First-principles data

r2SCAN+U predicts that KCrF6 (space group R-3) (remark: the magnetic order is undecided) has a net magnetization of 0.12 μB per atom.

r2SCAN+rVV10 gives CaSc2Te4 (calcium scandium telluride) (space group P2/m, #10) a net magnetization of 0.00 μB per atom.

hybrid DFT (HSE06) gives Sr3Co2O6 (space group C2/m) (remark: the magnetic order is undecided) a net magnetization of 0.00 μB per atom. Measurements on Sr3Co2O6 (R-3c) find a saturation moment per atom of 0.4091 μB (powder, in a saturating field, SQUID magnetometry).

DFT (r2SCAN) predicts that Sc4Hf3O12 (space group P-1) has a net magnetization of 0.00 μB per atom.